First-principles data

| Crystal | Space group | Case | lab value | Method | Remark | Result |
|---|---|---|---|---|---|---|
| Pb₄ZnS₃Se₂ | R3m | - | - | HSE06 | without LO-TO splitting | top zone-centre optical mode 245 cm⁻¹ |
| MgZn₂Te₃ | Cmc2₁ | - | - | r2SCAN | without LO-TO splitting | top zone-centre optical mode 279 cm⁻¹ |
| Li₂HfCl₆ | R-3 | - | - | HSE06+D3 | - | unit-cell edge length a 6.312 Å; c 17.98 Å; density 3.252 g/cm^3; mean nearest-neighbour distance 2.468 Å; shortest Cl–neighbor distance in the first coordination shell 2.443 Å; maximum distance from Cl to its first-shell neighbors 2.557 Å |
| NaCdSb | P4/nmm | - | - | PBEsol | without LO-TO splitting | top zone-centre optical mode 161 cm⁻¹ |
| AlSiCN | P3m1 | biaxially strained by +2.4% in the (0001) plane | - | r2SCAN | - | lowest optical-branch frequency at the BZ center (negative for an imaginary mode) 260.3 cm⁻¹; direction-averaged optical dielectric constant 5.436; zero-frequency electronic refractive index (directional average) 2.332; birefringence Δn (n_e − n_o) -0.033 |
| Ag₂CdGeSeTe₃ | Cm | uniaxial strain ∥ [100]: +1% | - | r2SCAN | - | energy difference ΔE with respect to the unstrained lattice 0.378 meV per atom; σ_uniaxial (tensile > 0) 0.391 GPa |
| K₃Cu₃P₂ | R-3m | at a pressure of 4 GPa | - | PBEsol+D3(BJ) | - | calculated E_g 1.10 eV |
| ZnSnF₆ | R-3 | biaxially strained by -3% in the (0001) plane | - | HSE06 | - | calculated min. direct gap 6.386 eV |
| Nb₃CuN | Pm-3m | - | - | HSE06 | doubtful: it includes the strain energy of another functional's geometry | formation enthalpy -0.40 eV/atom |
| Rb₂TeBr₄I₂ | C2/m | - | - | DD-r2SCANH | - | calculated E_g 2.97 eV |
| TiCo₂Pt | P4/mmm | biaxially strained by -0.75% in the (001) plane | - | r2SCAN+rVV10 | doubtful | near-Fermi-level density of states (DOS, window half-width ≈ 0.2 eV) 0.507 states/eV per atom; mean Fermi speed 3.169 10⁵ m/s; electron spin polarization in an energy window around E_F -89.27 %; maximum local spin moment 1.394 μ_B; energy difference ΔE with respect to the unstrained lattice 1.613 meV per atom; average in-plane stress (tensile positive) -2.828 GPa |
| KBr₂ | R-3m | - | - | PBEsol | without LO-TO splitting | top zone-centre optical mode 228 cm⁻¹ |
| InAl₃N₃As | Pm | at a pressure of 16 GPa | - | r2SCAN | - | cell volume per atom 12.8 Å³/atom |
| NbRhCo₄ | F-43m | - | - | LDA | - | near-Fermi-level density of states (DOS, window half-width ≈ 0.4 eV) 1.569 states/eV per atom; electron spin polarization in an energy window around E_F -34.92 %; maximum local spin moment 0.868 μ_B |
| TaNb₃AsN₃ | Pmm2 | - | - | HSE06 | - | near-Fermi-level density of states (DOS, window half-width ≈ 0.2 eV) 0.283 states/eV per atom |
| Sn4CdSeTe4 | R3m | - | - | PBEsol | doubtful: differences from other cells or methods may come from unequal k-meshes, smearings or other settings | lowest optical-branch frequency at the BZ center (negative for an imaginary mode) 39.43 cm⁻¹ |
| Y2OS2 | Cmc21 | - | Y2OS2 (P21/c): volume 19.20 Å³/atom (293 K, diffraction) | rVV10 | - | cell volume per atom 19.9 Å³/atom |
| B2 NiAl | - | - | volume 11.96 Å³/atom (diffraction) | mBEEF | - | cell volume per atom 11.6 Å³/atom |
| RbO₂Cl | Cmcm | using the KO₂Cl cell parameters | - | r2SCAN | - | mean nearest-neighbour distance 1.882 Å; average Rb-site bond length (8 nearest neighbors) 2.912 Å |
| CrTiSi₃C₅ | P3m1 | - | - | LAK | - | formation enthalpy -0.04 eV/atom |
| Co₅PtNi₂ | I4/mmm | - | - | PET-OMat-S (machine-learned potential) | - | shear modulus (VRH average) 99.42 GPa; E_VRH 254.4 GPa; maximum zone-centre phonon frequency ω_max of the modelled cell 278.1 cm⁻¹; formation energy referenced to the Pm-3m phases of Co₃Ni and Pt₃Ni -9.518 meV per atom; Hill-averaged Poisson ratio 0.279; aggregate compressional wave velocity V_P 5.460 km/s |
| CeNiAs | P6₃/mmc | - | - | SevenNet-0 (machine-learned potential) | - | shear modulus (VRH average) 26.81 GPa; E_VRH 74.06 GPa; stiffness matrix element C11 158.4 GPa; stiffness matrix element C12 121.7 GPa; stiffness matrix element C13 73.31 GPa; stiffness matrix element C33 117.0 GPa |
| TiTaNbMo3 | Cmm2 | - | - | vdW-DF3-opt2 | - | near-Fermi-level density of states (DOS, window half-width ≈ 0.2 eV) 0.937 states/eV per atom |
| V3In | Pm-3n | - | band gap 0 eV (A15, a metal, no gap) | revTPSS | - | calculated E_g 0.00 eV |